Relaxed structures from a DFT study of interstitial Au in Ta3N5 (Cmcm)

They can include metastable forms and reference structures, such as a clean host or a free molecule. Learned potentials proposed many of the starting structures, and made any amorphous part.

A periodic cell (AuN50Ta30, charge +3), relaxed in r2SCAN with forces of up to 0.16 eV/Å left:
81
Lattice="0 -10.2616 0 0 0 10.2984 -9.6807 -5.1308 0" pbc="T T T"
Ta -7.737 -11.621 0.598
Ta -3.841 -11.624 0.594
Ta -9.659 -6.563 0.591
Ta -5.811 -6.564 0.579
Ta -1.953 -6.493 0.603
N -5.794 -12.243 0.739
N -7.738 -7.162 0.714
N -0.008 -7.111 0.743
N -3.881 -7.1 0.758
N -1.919 -1.959 0.76
N -7.741 -9.781 1.196
N -3.862 -9.78 1.212
N -1.942 -4.646 1.212
N -9.428 -14.917 1.276
N -6.054 -4.658 1.275
Ta -5.778 -13.219 2.567
N -7.743 -12.463 2.569
Ta -7.744 -8.321 2.566
Ta -3.891 -8.257 2.566
Ta -0.031 -8.082 2.569
N -9.66 -7.579 2.567
N -5.823 -7.584 2.568
N -1.952 -7.548 2.567
Au -7.744 -4.925 2.564
Ta -1.927 -3.123 2.566
N -3.853 -2.442 2.567
N -9.419 -14.912 3.864
N -7.733 -9.781 3.94
N -3.855 -9.78 3.924
N -6.058 -4.653 3.86
N -1.94 -4.646 3.925
N -5.793 -12.241 4.394
N -7.741 -7.161 4.419
N -3.882 -7.099 4.373
N -0.011 -7.111 4.39
N -1.921 -1.962 4.373
Ta -7.739 -11.619 4.54
Ta -3.842 -11.623 4.542
Ta -9.663 -6.56 4.542
Ta -5.815 -6.563 4.546
Ta -1.957 -6.491 4.537
Ta -9.667 -14.002 5.808
Ta -7.743 -8.887 5.793
Ta -3.858 -8.898 5.764
Ta -1.941 -3.768 5.764
Ta -5.819 -3.74 5.8
N -7.738 -13.4 5.912
N -5.795 -8.272 5.91
N -1.922 -8.295 5.891
N -3.875 -3.169 5.899
N -0.001 -3.141 5.908
N -5.736 -5.601 6.34
N -0.071 -0.47 6.339
N -7.751 -10.735 6.388
N -3.87 -10.748 6.372
N -1.93 -5.615 6.373
N -9.669 -13.015 7.717
N -5.807 -13.004 7.719
Ta -7.729 -12.26 7.718
Ta -3.834 -12.278 7.718
N -7.737 -7.784 7.716
N -3.857 -7.825 7.717
Ta -5.777 -7.122 7.713
Ta -1.948 -7.142 7.718
N -1.933 -2.694 7.717
Ta -0.003 -1.989 7.717
N -7.739 -10.736 9.046
N -3.864 -10.748 9.061
N -5.735 -5.6 9.09
N -1.926 -5.617 9.06
N -0.059 -0.47 9.092
N -7.74 -13.403 9.527
N -5.796 -8.274 9.524
N -1.922 -8.298 9.544
N -3.874 -3.17 9.54
N -0.001 -3.141 9.525
Ta -9.669 -14 9.624
Ta -7.744 -8.888 9.638
Ta -5.82 -3.737 9.629
Ta -3.861 -8.897 9.668
Ta -1.942 -3.769 9.666

A periodic cell (AuN50Ta30, charge +1), relaxed in r2SCAN with forces of up to 0.11 eV/Å left:
81
Lattice="0 -10.2616 0 0 0 10.2984 -9.6807 -5.1308 0" pbc="T T T"
Ta -7.79 -11.737 0.576
Ta -3.821 -11.735 0.569
Ta -9.661 -6.524 0.608
Ta -5.81 -6.506 0.607
Ta -1.955 -6.528 0.608
N -5.807 -12.322 0.711
N -7.736 -7.155 0.747
N -3.89 -7.157 0.742
N -0.031 -7.145 0.735
N -1.909 -2.018 0.734
N -9.677 -14.936 1.214
N -3.716 -9.825 1.247
N -5.81 -4.672 1.209
N -1.952 -4.679 1.212
N -7.912 -9.822 1.251
Au -5.815 -9.942 1.455
N -7.751 -12.723 2.544
N -3.872 -2.459 2.547
Ta -0.009 -8.27 2.568
Ta -7.783 -8.194 2.623
Ta -3.856 -8.195 2.615
N -1.934 -7.56 2.569
N -5.814 -7.432 2.615
Ta -5.818 -3.151 2.563
Ta -1.949 -3.141 2.57
N -0.014 -2.424 2.574
N -7.725 -9.768 3.921
N -3.89 -9.769 3.917
N -0.008 -9.788 3.918
N -5.806 -4.65 3.918
N -1.927 -4.658 3.916
N -9.673 -12.24 4.367
N -5.813 -12.229 4.357
N -7.763 -7.094 4.404
N -3.86 -7.095 4.399
N -1.95 -1.982 4.372
Ta -7.743 -11.628 4.521
Ta -3.878 -11.63 4.516
Ta -5.81 -6.501 4.526
Ta -1.916 -6.501 4.535
Ta -0.023 -1.37 4.534
Ta -9.678 -14.031 5.758
Ta -7.751 -8.892 5.772
Ta -3.869 -8.898 5.767
Ta -5.811 -3.765 5.754
Ta -1.942 -3.767 5.76
N -7.742 -13.421 5.893
N -5.806 -8.289 5.897
N -1.928 -8.3 5.897
N -3.876 -3.161 5.893
N -0.006 -3.171 5.897
N -7.761 -10.751 6.359
N -3.863 -10.754 6.358
N -5.813 -5.601 6.379
N -1.929 -5.62 6.369
N -0.015 -0.488 6.37
N -9.675 -12.975 7.714
N -5.809 -12.975 7.718
Ta -7.735 -12.286 7.701
Ta -3.863 -12.291 7.699
N -7.75 -7.845 7.709
N -3.863 -7.848 7.711
Ta -5.799 -7.151 7.694
Ta -1.915 -7.162 7.705
N -1.937 -2.715 7.711
Ta 0 -2.03 7.705
N -7.72 -10.77 9.067
N -3.895 -10.77 9.064
N -9.678 -5.645 9.063
N -5.811 -5.631 9.057
N -1.931 -5.646 9.063
N -7.759 -13.449 9.523
N -9.673 -8.326 9.512
N -5.811 -8.293 9.467
N -1.945 -8.328 9.511
N -3.858 -3.191 9.517
Ta -7.755 -8.905 9.631
Ta -3.872 -8.902 9.621
Ta -5.812 -3.786 9.641
Ta -0.021 -8.93 9.659
Ta -1.926 -3.799 9.659

A periodic cell (AuN50Ta30, charge +2, atomic moments summing to 0.8 μB), relaxed in r2SCAN with forces of up to 0.18 eV/Å left:
81
Lattice="0 -10.2616 0 0 0 10.2984 -9.6807 -5.1308 0" pbc="T T T"
Ta -7.828 -11.726 0.567
Ta -3.788 -11.727 0.562
Ta -9.655 -6.516 0.61
Ta -5.809 -6.502 0.604
Ta -1.96 -6.514 0.605
N -0.04 -7.143 0.733
N -1.9 -2.016 0.734
N -5.808 -12.19 0.755
N -7.735 -7.144 0.757
N -3.889 -7.142 0.755
N -9.669 -14.931 1.211
N -7.907 -9.818 1.247
N -3.72 -9.818 1.244
N -1.954 -4.669 1.212
N -5.809 -4.63 1.173
Au -5.813 -9.977 1.488
N -7.75 -12.719 2.545
N -3.874 -2.456 2.546
Ta -0.002 -8.276 2.573
Ta -7.813 -8.201 2.629
Ta -3.819 -8.203 2.62
N -5.814 -7.58 2.573
N -1.917 -7.555 2.569
Ta -5.817 -3.151 2.592
Ta -1.953 -3.145 2.575
N -0.028 -2.419 2.576
N -7.73 -9.777 3.915
N -3.877 -9.779 3.913
N -0.007 -9.788 3.92
N -5.808 -4.671 3.909
N -1.925 -4.659 3.921
N -9.674 -12.245 4.376
N -5.812 -12.25 4.368
N -7.759 -7.094 4.391
N -3.866 -7.095 4.385
N -1.951 -1.984 4.38
Ta -7.751 -11.638 4.518
Ta -3.869 -11.639 4.517
Ta -5.809 -6.511 4.547
Ta -1.913 -6.5 4.535
Ta -0.027 -1.369 4.536
Ta -9.679 -14.031 5.763
Ta -7.755 -8.902 5.769
Ta -3.864 -8.905 5.762
Ta -5.811 -3.76 5.752
Ta -1.94 -3.767 5.763
N -7.74 -13.426 5.896
N -5.806 -8.301 5.897
N -1.932 -8.301 5.9
N -3.876 -3.166 5.897
N -0.003 -3.168 5.898
N -7.763 -10.755 6.356
N -3.867 -10.756 6.356
N -5.813 -5.621 6.363
N -1.928 -5.621 6.368
N -0.018 -0.49 6.371
N -9.673 -12.975 7.717
N -5.807 -12.975 7.71
Ta -7.737 -12.282 7.699
Ta -3.864 -12.284 7.695
N -7.748 -7.856 7.711
N -3.867 -7.854 7.712
Ta -5.799 -7.171 7.686
Ta -1.912 -7.159 7.701
N -1.94 -2.712 7.716
Ta -0.009 -2.027 7.704
N -5.814 -5.63 9.041
N -7.737 -10.758 9.062
N -3.878 -10.758 9.06
N -9.674 -5.642 9.063
N -1.943 -5.643 9.06
N -7.745 -13.435 9.535
N -9.679 -8.323 9.517
N -5.809 -8.273 9.504
N -1.941 -8.323 9.516
N -3.872 -3.174 9.533
Ta -7.771 -8.891 9.609
Ta -3.856 -8.892 9.606
Ta -5.815 -3.811 9.606
Ta -0.016 -8.928 9.656
Ta -1.932 -3.8 9.659

A periodic cell (AuN50Ta30, charge +3), relaxed in r2SCAN with forces of up to 0.16 eV/Å left:
81
Lattice="0 -10.2616 0 0 0 10.2984 -9.6807 -5.1308 0" pbc="T T T"
Ta -7.766 -11.638 0.6
Ta -3.87 -11.639 0.602
Ta -5.818 -6.565 0.596
Ta -1.942 -6.529 0.611
Ta -0.016 -1.398 0.611
N -5.821 -12.248 0.748
N -7.757 -7.131 0.742
N -3.884 -7.129 0.745
N -0.009 -7.133 0.746
N -1.952 -2.002 0.743
N -7.743 -9.8 1.206
N -3.901 -9.8 1.204
N -0.031 -9.806 1.218
N -5.828 -4.671 1.215
N -1.932 -4.677 1.218
Ta -7.774 -8.284 2.538
Ta -3.889 -8.284 2.539
Ta -0.039 -8.277 2.546
N -5.824 -7.574 2.541
Ta -5.829 -3.101 2.548
Ta -1.938 -3.149 2.547
N -7.765 -12.695 2.565
N -1.959 -7.591 2.568
N -0.008 -2.461 2.565
N -3.88 -2.436 2.564
N -9.654 -14.925 3.907
N -7.783 -9.814 3.905
N -3.854 -9.815 3.904
N -1.971 -4.663 3.91
N -5.806 -4.647 3.876
N -5.822 -12.291 4.37
Ta -7.792 -11.681 4.431
Ta -3.842 -11.68 4.432
N -7.737 -7.144 4.39
N -3.909 -7.144 4.394
N -0.017 -7.11 4.367
Ta -5.817 -6.465 4.401
N -1.945 -1.981 4.368
Ta -1.946 -6.509 4.503
Ta -0.01 -1.375 4.507
Ta -9.671 -14.054 5.749
Ta -7.855 -8.845 5.702
Ta -3.785 -8.845 5.704
Ta -5.819 -3.787 5.739
Ta -1.967 -3.792 5.751
N -7.744 -13.435 5.922
N -1.907 -8.287 5.878
N -3.889 -3.166 5.928
N -0.048 -3.154 5.884
N -5.821 -8.581 5.983
N -5.829 -5.699 6.275
N -7.901 -10.737 6.396
N -3.74 -10.736 6.395
N -1.961 -5.636 6.351
N -0.014 -0.504 6.351
Au -5.819 -10.611 6.695
N -5.817 -12.659 7.594
N -0.054 -7.886 7.717
N -7.751 -7.826 7.694
N -3.883 -7.827 7.688
Ta -9.667 -7.145 7.721
Ta -1.955 -7.146 7.719
N -1.899 -2.758 7.726
Ta -7.862 -12.334 7.769
Ta -5.81 -7.114 7.751
Ta -3.766 -2.077 7.775
N -5.813 -5.604 9.049
N -7.808 -10.766 9.064
N -3.833 -10.766 9.065
N -1.939 -5.639 9.068
N -0.014 -0.506 9.068
N -7.743 -13.468 9.495
N -5.819 -8.285 9.518
N -1.954 -8.312 9.532
N -3.896 -3.208 9.498
N -0.003 -3.18 9.534
Ta -7.773 -8.903 9.659
Ta -3.871 -8.902 9.659
Ta -0.037 -8.928 9.679
Ta -1.925 -3.799 9.677
Ta -5.823 -3.79 9.772

A periodic cell (AuN50Ta30, charge +2, atomic moments summing to 0.8 μB), relaxed in r2SCAN with forces of up to 0.13 eV/Å left:
81
Lattice="0 -10.2616 0 0 0 10.2984 -9.6807 -5.1308 0" pbc="T T T"
Ta -7.729 -11.722 0.564
Ta -3.86 -11.721 0.562
Ta -5.795 -6.548 0.583
Ta -1.905 -6.549 0.576
Ta -0.006 -1.417 0.582
N -9.662 -12.282 0.734
N -5.797 -12.332 0.694
N -7.746 -7.157 0.723
N -3.853 -7.162 0.719
N -1.937 -2.028 0.729
N -7.623 -9.833 1.232
N -3.978 -9.836 1.232
N -0.002 -9.832 1.192
N -5.8 -4.706 1.18
N -1.922 -4.704 1.193
Ta -9.664 -13.436 2.542
N -7.724 -12.773 2.548
Au -5.804 -10.201 2.538
Ta -7.777 -8.17 2.544
Ta -3.838 -8.176 2.547
N -1.912 -7.613 2.546
N -5.801 -7.442 2.547
Ta -5.802 -3.227 2.546
Ta -1.951 -3.18 2.544
N -3.874 -2.511 2.547
N -0.013 -2.466 2.545
N -9.676 -14.962 3.902
N -7.609 -9.832 3.864
N -3.977 -9.834 3.862
N -5.786 -4.707 3.912
N -1.913 -4.703 3.902
N -9.665 -12.282 4.355
N -5.799 -12.332 4.395
N -7.749 -7.158 4.365
N -3.854 -7.159 4.371
N -1.937 -2.026 4.358
Ta -7.733 -11.722 4.521
Ta -3.862 -11.719 4.526
Ta -5.798 -6.55 4.515
Ta -1.908 -6.548 4.516
Ta -0.011 -1.416 4.514
Ta -9.676 -14.083 5.74
Ta -1.921 -3.821 5.742
Ta -7.732 -8.936 5.772
Ta -3.867 -8.935 5.772
Ta -5.799 -3.816 5.763
N -7.738 -13.47 5.886
N -1.928 -8.352 5.88
N -9.663 -8.347 5.877
N -5.797 -8.34 5.879
N -3.854 -3.211 5.89
N -7.781 -10.794 6.333
N -3.826 -10.794 6.335
N -9.674 -5.67 6.352
N -5.813 -5.666 6.361
N -1.927 -5.671 6.35
N -9.671 -13.012 7.697
N -5.796 -12.995 7.694
Ta -7.735 -12.326 7.693
N -7.729 -7.916 7.697
N -3.864 -7.911 7.697
Ta -9.677 -7.198 7.697
Ta -5.79 -7.192 7.698
Ta -1.9 -7.201 7.696
N -1.916 -2.752 7.697
Ta -3.841 -2.066 7.695
N -9.666 -5.67 9.04
N -5.797 -5.668 9.03
N -1.919 -5.672 9.04
N -7.766 -10.793 9.055
N -3.825 -10.794 9.053
N -7.738 -13.468 9.504
N -9.666 -8.35 9.518
N -1.928 -8.354 9.514
N -5.798 -8.344 9.515
N -3.857 -3.212 9.501
Ta -9.678 -14.082 9.645
Ta -7.735 -8.932 9.614
Ta -3.87 -8.934 9.615
Ta -5.801 -3.816 9.624
Ta -1.923 -3.82 9.646

A periodic cell (AuN50Ta30, charge +1), relaxed in r2SCAN with forces of up to 0.27 eV/Å left:
81
Lattice="0 -10.2616 0 0 0 10.2984 -9.6807 -5.1308 0" pbc="T T T"
Ta -7.77 -11.677 0.606
Ta -3.827 -11.669 0.602
Ta -9.658 -6.47 0.633
Ta -5.798 -6.459 0.63
Ta -1.94 -6.471 0.631
N -5.796 -12.304 0.734
N -7.732 -7.103 0.781
N -3.872 -7.102 0.772
N -0.013 -7.092 0.757
N -1.911 -1.961 0.758
N -9.667 -14.884 1.242
N -5.796 -4.636 1.244
N -1.941 -4.623 1.24
N -7.928 -9.774 1.278
N -3.729 -9.772 1.275
Au -5.833 -9.855 1.499
Ta -9.677 -13.347 2.593
N -7.74 -12.667 2.575
Ta -3.837 -8.142 2.648
N -1.916 -7.503 2.596
N -5.803 -7.438 2.638
Ta -5.809 -3.104 2.584
Ta -1.946 -3.085 2.593
N -3.87 -2.402 2.578
N -0.02 -2.365 2.603
Ta -7.793 -8.137 2.659
N -7.725 -9.717 3.948
N -3.867 -9.718 3.947
N -0.001 -9.733 3.945
N -5.799 -4.606 3.944
N -1.919 -4.602 3.944
N -9.665 -12.187 4.399
N -5.805 -12.186 4.388
N -7.755 -7.037 4.425
N -3.851 -7.038 4.427
N -1.945 -1.927 4.403
Ta -7.734 -11.578 4.548
Ta -3.872 -11.578 4.547
Ta -5.8 -6.446 4.565
Ta -1.904 -6.442 4.566
Ta -0.024 -1.313 4.563
Ta -9.67 -13.975 5.787
Ta -7.743 -8.847 5.8
Ta -3.86 -8.845 5.796
Ta -5.803 -3.712 5.781
Ta -1.933 -3.712 5.79
N -7.733 -13.371 5.923
N -9.677 -8.244 5.924
N -5.799 -8.244 5.926
N -1.92 -8.245 5.929
N -3.867 -3.112 5.921
N -7.75 -10.702 6.388
N -3.864 -10.701 6.387
N -5.805 -5.557 6.402
N -1.915 -5.565 6.398
N -0.011 -0.433 6.399
N -9.665 -12.919 7.741
N -5.796 -12.933 7.742
Ta -7.724 -12.238 7.734
Ta -3.854 -12.241 7.727
N -7.742 -7.797 7.738
N -3.855 -7.795 7.739
Ta -9.673 -7.108 7.734
Ta -5.792 -7.106 7.725
Ta -1.905 -7.108 7.735
N -1.928 -2.661 7.736
N -7.697 -10.717 9.095
N -3.882 -10.717 9.091
N -9.672 -5.591 9.092
N -5.805 -5.591 9.088
N -1.923 -5.59 9.091
N -7.746 -13.402 9.544
N -9.667 -8.271 9.539
N -1.932 -8.275 9.538
N -5.799 -8.25 9.496
N -3.853 -3.141 9.539
Ta -3.859 -8.849 9.646
Ta -7.748 -8.851 9.66
Ta -0.006 -8.872 9.688
Ta -5.802 -3.737 9.67
Ta -1.922 -3.74 9.688

A periodic cell (AuN50Ta30, charge +2, atomic moments summing to 0.8 μB), relaxed in r2SCAN:
81
Lattice="0 -10.2616 0 0 0 10.2984 -9.6807 -5.1308 0" pbc="T T T"
Ta -7.753 -11.637 0.607
Ta -3.861 -11.639 0.607
Ta -1.925 -6.551 0.589
Ta -9.653 -6.509 0.601
Ta -5.797 -6.549 0.594
N -5.812 -12.247 0.749
N -3.864 -7.162 0.72
N -1.92 -1.989 0.746
N -7.729 -7.109 0.757
N -0.002 -7.118 0.754
N -9.668 -14.925 1.218
N -7.748 -9.79 1.216
N -3.864 -9.796 1.206
N -5.692 -4.661 1.257
N -2.045 -4.666 1.257
Ta -5.841 -13.26 2.571
N -7.76 -12.685 2.569
Ta -7.732 -8.265 2.57
Ta -3.869 -8.316 2.57
Ta -0.016 -8.269 2.569
N -9.659 -7.574 2.571
N -5.79 -7.599 2.57
N -1.941 -7.6 2.571
Au -3.87 -5.031 2.563
Ta -1.905 -3.006 2.572
N -3.868 -2.271 2.573
N -9.658 -14.924 3.925
N -7.743 -9.79 3.927
N -3.86 -9.796 3.938
N -5.677 -4.659 3.887
N -2.043 -4.662 3.888
N -5.815 -12.248 4.392
N -3.866 -7.159 4.419
N -7.73 -7.11 4.381
N -0.002 -7.117 4.383
N -1.92 -1.986 4.394
Ta -7.757 -11.636 4.54
Ta -3.864 -11.639 4.538
Ta -9.654 -6.506 4.542
Ta -5.799 -6.547 4.549
Ta -1.927 -6.55 4.55
Ta -9.668 -14.041 5.766
Ta -7.742 -8.909 5.768
Ta -3.865 -8.905 5.787
Ta -5.798 -3.762 5.799
Ta -1.933 -3.764 5.795
N -7.731 -13.437 5.903
N -9.676 -8.31 5.905
N -5.803 -8.298 5.913
N -1.921 -8.299 5.913
N -3.863 -3.168 5.905
N -7.739 -10.759 6.375
N -3.871 -10.755 6.387
N -9.676 -5.63 6.375
N -5.846 -5.621 6.358
N -1.89 -5.623 6.36
N -9.664 -12.973 7.72
N -5.794 -13.006 7.721
Ta -7.744 -12.289 7.723
Ta -3.855 -12.282 7.721
N -7.737 -7.84 7.72
N -3.861 -7.822 7.72
Ta -9.647 -7.161 7.722
Ta -5.8 -7.154 7.721
Ta -1.908 -7.154 7.719
N -1.93 -2.742 7.722
N -7.733 -10.76 9.064
N -3.865 -10.758 9.056
N -9.669 -5.63 9.065
N -5.833 -5.622 9.079
N -1.891 -5.623 9.078
N -7.731 -13.44 9.542
N -9.676 -8.312 9.54
N -5.804 -8.298 9.528
N -1.922 -8.301 9.526
N -3.865 -3.172 9.54
Ta -5.801 -3.763 9.64
Ta -1.937 -3.762 9.64
Ta -9.671 -14.04 9.672
Ta -7.745 -8.911 9.671
Ta -3.868 -8.906 9.65

A periodic cell (AuN100Ta60, charge +3), relaxed in r2SCAN with forces of up to 0.13 eV/Å left:
161
Lattice="5.8084 -5.1308 10.2984 5.8084 -5.1308 -10.2984 13.553 5.1308 0" pbc="T T T"
Ta 15.493 -1.374 -9.684
N 13.553 -1.968 -9.546
N 5.819 -4.651 -9.074
Ta 13.551 -3.1 -7.757
Ta 9.689 -3.109 -7.729
N 11.621 -2.421 -7.732
N 15.486 -2.413 -7.726
N 13.558 -4.651 -6.402
N 5.802 -4.647 -6.378
N 9.688 -4.645 -6.384
N 15.473 0.483 -6.375
N 9.693 -1.977 -5.914
N 13.554 -2.031 -5.895
N 17.409 -1.969 -5.908
N 21.285 -1.956 -5.911
Ta 9.661 -6.482 -5.778
Ta 7.765 -1.374 -5.764
Ta 11.625 -1.387 -5.766
Ta 15.48 -1.384 -5.762
Ta 19.341 -1.366 -5.767
Ta 15.489 1.365 -4.576
Ta 5.817 -3.771 -4.539
Ta 9.684 -3.765 -4.532
Ta 13.553 -3.78 -4.507
Ta 17.413 -3.761 -4.525
N 7.752 -3.158 -4.399
N 11.625 -3.179 -4.386
N 15.48 -3.152 -4.383
N 19.343 -3.153 -4.389
N 3.878 -3.144 -4.373
N 13.548 1.986 -4.372
N 13.553 -5.704 -3.989
N 9.672 -5.615 -3.933
N 7.77 -0.487 -3.923
N 11.631 -0.499 -3.923
N 15.479 -0.462 -3.919
N 19.353 -0.483 -3.924
N 15.488 2.781 -2.7
N 11.603 -7.814 -2.591
Ta 9.664 -7.132 -2.564
N 5.862 -2.737 -2.567
N 9.694 -2.716 -2.575
N 13.556 -2.735 -2.576
N 17.414 -2.697 -2.572
N 21.285 -2.705 -2.57
Ta 7.781 -2.022 -2.579
Ta 11.628 -2.027 -2.573
Ta 15.489 -2.005 -2.569
Ta 19.355 -2.016 -2.577
N 11.566 2.387 -2.567
Ta 13.554 -7.128 -2.519
Ta 3.981 -2.062 -2.517
Ta 13.442 3.07 -2.515
N 9.677 -5.612 -1.226
N 13.558 -5.618 -1.228
N 17.427 -5.606 -1.228
N 21.296 -5.619 -1.227
N 3.935 -0.494 -1.21
N 7.747 -0.493 -1.225
N 11.61 -0.499 -1.221
N 15.483 -0.471 -1.218
N 19.374 -0.49 -1.224
N 9.672 -8.289 -0.763
N 13.552 -8.314 -0.767
N 3.858 -3.199 -0.799
N 7.754 -3.168 -0.753
N 11.62 -3.167 -0.755
N 19.356 -3.163 -0.76
N 15.483 -3.141 -0.752
N 13.567 1.933 -0.796
N 9.674 1.963 -0.749
Ta 11.599 -8.892 -0.623
Ta 5.835 -3.78 -0.607
Ta 9.686 -3.761 -0.616
Ta 13.547 -3.761 -0.605
Ta 17.425 -3.758 -0.623
Ta 21.291 -3.768 -0.63
Ta 11.591 1.34 -0.602
Ta 7.743 1.36 -0.622
Ta 15.488 1.338 -0.503
Ta 9.681 -6.506 0.603
Ta 13.553 -6.51 0.632
Ta 17.423 -6.502 0.614
Ta 3.874 -1.36 0.636
Ta 7.741 -1.373 0.608
Ta 11.611 -1.382 0.626
Ta 15.485 -1.412 0.618
Ta 19.359 -1.384 0.604
Ta 13.547 3.766 0.635
N 15.489 -7.111 0.75
N 11.616 -7.114 0.753
N 5.803 -1.99 0.758
N 9.675 -1.979 0.765
N 13.546 -1.988 0.765
N 17.425 -1.978 0.765
N 21.297 -1.977 0.765
N 11.621 3.146 0.754
N 15.489 3.159 0.772
N 5.81 -4.665 1.228
N 9.682 -4.66 1.224
N 13.545 -4.661 1.227
N 17.407 -4.652 1.22
N 21.302 -4.65 1.224
N 3.875 0.482 1.225
N 7.736 0.479 1.223
N 11.607 0.472 1.233
N 15.487 0.473 1.243
Ta 21.295 -3.125 2.549
Ta 11.638 -8.258 2.565
N 9.69 -7.562 2.578
N 13.559 -7.559 2.568
Ta 5.798 -3.134 2.556
Ta 9.679 -3.136 2.554
Ta 13.541 -3.126 2.58
Ta 17.401 -3.14 2.565
N 7.739 -2.454 2.57
N 3.874 -2.426 2.585
N 11.608 -2.436 2.582
N 15.484 -2.438 2.569
N 19.352 -2.436 2.579
Ta 11.607 2.021 2.574
Ta 15.479 2.037 2.611
N 13.544 2.707 2.58
N 5.75 -4.662 3.921
N 9.73 -4.662 3.921
N 13.571 -4.652 3.926
N 17.442 -4.664 3.923
N 11.603 0.49 3.921
N 15.472 0.492 3.925
N 11.631 -7.101 4.385
Ta 9.715 -6.535 4.443
N 5.815 -1.996 4.416
N 9.669 -1.997 4.413
N 13.553 -1.96 4.375
N 17.413 -1.977 4.383
N 21.297 -1.963 4.363
Ta 19.324 -1.404 4.443
Ta 7.743 -1.321 4.435
Ta 11.631 -1.351 4.518
Ta 15.477 -1.363 4.527
Ta 5.703 -3.692 5.723
Ta 9.786 -3.692 5.721
Ta 13.59 -3.77 5.764
Ta 17.428 -3.785 5.759
Ta 15.449 1.365 5.777
N 15.498 -3.156 5.898
N 3.82 -3.144 5.906
N 11.665 -3.141 5.903
N 7.743 -3.431 5.993
N 9.824 -5.587 6.413
N 11.615 -0.481 6.366
N 15.469 -0.486 6.371
N 19.218 -0.457 6.412
Au 7.744 -5.458 6.706
N 9.69 -2.681 7.705
N 13.554 -2.708 7.728
Ta 11.627 -1.997 7.737
Ta 15.463 -2.018 7.726
N 19.292 -0.493 9.088
N 11.62 -3.154 9.535
Ta 9.698 -3.761 9.68
